formula, space group, system, method, result, expt.
orpiment (As2S3), P21/c, -3.6% uniaxial strain along [001], rev-vdW-DF2, atomic volume 22.6 Å^3/atom, unstrained As2S3 (P21/c): volume = 23.14 Å³/atom (diffraction)
Bi2 O1 S2, P21/c, -, SevenNet-0 (machine-learned potential), ΔEf -0.63 eV/atom, -